Calculated properties

| crystal | space group | case | theory | cell volume per atom [Å³ per atom] | experimental value |
|---|---|---|---|---|---|
| LiCl | P6$_3$mc, hexagonal | - | PBEsol+D3(BJ) | 19.7 | LiCl (Fm-3m): volume 17.00 Å³/atom (diffraction) |
| RbCsSe | P4/nmm, tetragonal | - | PBEsol | 41.2 | - |
| SnGe$_3$S$_2$Se$_6$ | Pm, monoclinic | - | rev-vdW-DF2 | 23.4 | - |
| VAl | R$\bar{3}$m, rhombohedral | - | PET-MAD-S 1.6 (machine-learned potential) | 14.1 | - |
| ZrTaSi | Imma | - | LDA | 17.2 | - |
| ordered Cd$_{0.25}$Zn$_{0.75}$Te | P$\bar{4}$m2, tetragonal | - | r2SCAN | 30.1 | - |
| Hf$_2$Mo$_2$CN$_2$ | Imm2, orthorhombic | - | PBEsol | 12.0 | - |
| TiTaZrAl5 | P4/mmm | - | r2SCAN-L | 16.6 | - |
| wurtzite ZnO | P6$_3$mc, hexagonal | +2.4% biaxial strain parallel to (10$\bar{1}$0) | r2SCAN | 12.0 | unstrained ZnO (P63mc): volume 11.80 Å³/atom (diffraction) |
| ordered SnSe$_{0.6}$Te$_{0.4}$ | Immm, orthorhombic | - | PBEsol | 28.2 | - |
| double perovskite Ca$_3$WO$_6$ | - | +1.2% biaxial strain parallel to (100) | PET-OMat-S (machine-learned potential) | 13.6 | unstrained Ca3WO6 (P21/c): volume 12.91 Å³/atom (diffraction) |
| CsCaN$_3$O$_6$ | R3, rhombohedral | - | PBEsol+D3(BJ) | 14.6 | - |
| CuSCO3F3 | R-3 | - | r2SCAN+D3(BJ) | 12.3 | - |
| AgNi$_2$Si | I4/mcm, tetragonal | - | PBEsol | 12.4 | - |
| LaZrCo$_2$Ge$_2$ | P$\bar{3}$m1, trigonal | - | r2SCAN | 18.4 | - |
| ordered CdSe$_{0.6}$Te$_{0.4}$ | R3m, rhombohedral | - | Stillinger-Weber (force field) | 30.1 | - |
| ZrNiAgAl | P$\bar{6}$m2, hexagonal | - | PBEsol | 16.2 | - |
| BaZn$_2$GeAl | I4mm, tetragonal | - | LDA | 20.6 | - |
| W2Mo2Se5Te3 | P3m1 | - | rVV10 | 23.2 | - |
| K$_2$TaSCl$_5$ | I4mm, tetragonal | - | rev-vdW-DF2 | 26.3 | - |
| InScGaAl$_2$N$_5$ | Cm, monoclinic | - | r2SCAN | 12.3 | - |
| InGa$_2$AlSb$_4$ | Amm2, orthorhombic | -3% biaxial strain parallel to (100) | LDA | 28.3 | - |
| RaPbSO6 | P312 | - | r2SCAN | 15.3 | - |
| Sc$_4$Nb$_3$Se | Cmmm, orthorhombic | - | PBEsol | 20.3 | - |